Calculated properties

r²SCAN run on Ti3Ta2NbMn6Ge5Si (space group Amm2) finished: cell volume per atom = 15.0 Å³ per atom
r²SCAN run on Bi₂ZnO₆ (bismuth zinc oxide) (space group P4₂/mnm, No. 136) finished: cell volume per atom = 12.8 Å³ per atom
r²SCAN+rVV10 run on CuF₂ (copper fluoride) (space group P4₁22, No. 91) finished: cell volume per atom = 11.9 Å³ per atom [expt.: CuF2 (P21/c): volume = 11.45 Å³/atom (diffraction)]
r²SCAN run on Sr₂TaP₂ (strontium tantalum phosphide) (space group P-1, No. 2) finished: cell volume per atom = 30.4 Å³ per atom
r²SCAN run on ZrTi₂Ni₃As (zirconium titanium nickel arsenide) (space group P4/nmm, No. 129) finished: cell volume per atom = 14.2 Å³ per atom
r²SCAN run on Ru₂IrO₅ (ruthenium iridium oxide) (space group Pmn2₁, No. 31) finished: cell volume per atom = 10.6 Å³ per atom
r²SCAN run on V₈La₄Li₆NaO₂₄ (space group Pmm2, No. 25) finished: cell volume per atom = 10.7 Å³ per atom
r²SCAN+U run on BaLaV₂O₆ (barium lanthanum vanadium oxide) (space group P2, No. 3) finished: cell volume per atom = 12.1 Å³ per atom